Calculated properties

Within HSE06+D3(BJ), TaPt₂S₂Se₄ (P3m1) is found to have a computed band gap of 0.00 eV.

Within AM05, Na3SbCo2O6 (C2/m) (spins up-up-down) is found to have a computed band gap of 0.00 eV.

Within vdW-DF-cx, BaVI4 (P2/m) is found to have a computed band gap of 0.90 eV.

WMo₂CrC₄ (Imm2) (Imm2 ordering, 67% unlike pairs) was studied in DFT-PBEsol, where its computed band gap equals 0.00 eV.

Na₂ZnBr₄ (Cmmm) was studied in DFT (LDA), where its computed band gap equals 2.96 eV.

C14H8N2Se3 (Pca21) (at 4 GPa) was studied in HSE06+D3, where its computed band gap equals 1.86 eV.

Fe₂Co₂Cu₅Au₃ (Cm) ((001) in-plane biaxial strain of -0.5%) was studied in hybrid DFT (HSE06), where its computed band gap equals 0.00 eV.

CuZr₂Sb₃ (P4̄m2) was studied in hybrid DFT (HSE06), where its computed band gap equals 0.00 eV.

Within rev-vdW-DF2, NbW3S7Se (P3m1) is found to have a computed band gap of 0.00 eV.

HfCuCd (P6̄2m) was studied in v2-sregTM, where its computed band gap equals 0.00 eV.

Within DFT (LDA), C₅H₆N₂S₅ (P1̄) is found to have a computed band gap of 0.84 eV.

Ba4AsCl5 (Immm) was studied in hybrid DFT (HSE06), where its computed band gap equals 2.27 eV.

MgGeP₂ (Amm2) was studied in DFT-PBEsol, where its computed band gap equals 0.00 eV. In experiments on MgGeP2 (sphalerite, F-43m), the band gap is 2.0 eV.

Within TPSSh, PdSeBr (C2/m) is found to have a computed band gap of 1.24 eV.

Within LDA (VWN), V₃Ni (Pm3̄n) (lattice parameters set to V₃Ir values) is found to have a computed band gap of 0.00 eV. Measurements on unstrained V3Ni (A15, Pm-3n) find a band gap of 0 eV (a metal, no gap).

NbRhNi2 (P4/mmm) was studied in v2-sregTM, where its computed band gap equals 0.00 eV.

Within PBEsol+SOC, cubic Laves phase YCo2 (Fd-3m) (-1.6% biaxial strain in the (111) plane) is found to have a computed band gap of 0.00 eV. Experiment gives unstrained YCo2 (Fd-3m) a band gap of 0 eV (a metal, no gap).

BaCaAl₄Se₄Te₄ (C222) was studied in evGW0@r2SCAN, where its computed band gap equals 3.51 eV.

W3MoSe6Te2 (Pmm2) (+2.25% shear strain between [010] and [001]) was studied in HSE06@PBE, where its computed band gap equals 1.28 eV.

Within PBEsol+DMFT, orthorhombic CrB (sheared by +3% between the [001] and [010] axes) is found to have a computed band gap of 0.00 eV. In experiments on unstrained CrB (orthorhombic, Bf type, Cmcm), the band gap is 0 eV (metallic, no gap).

Within HSE06+D3(BJ), rhombohedral Sb (sheared by +3% between the [112̄0] and [0001] axes) is found to have a computed band gap of 0.00 eV. Measurements on unstrained Sb (amorphous) find a band gap of 0.1 eV.

Within BLYP, K₂SnSeTe (P2₁/m) is found to have a computed band gap of 0.99 eV.

Within DFT-PBEsol, CeAu4ZnGa (P42/mmc) is found to have a computed band gap of 0.00 eV.

CO (Pnma) was studied in HSE06+D3, where its computed band gap equals 7.62 eV.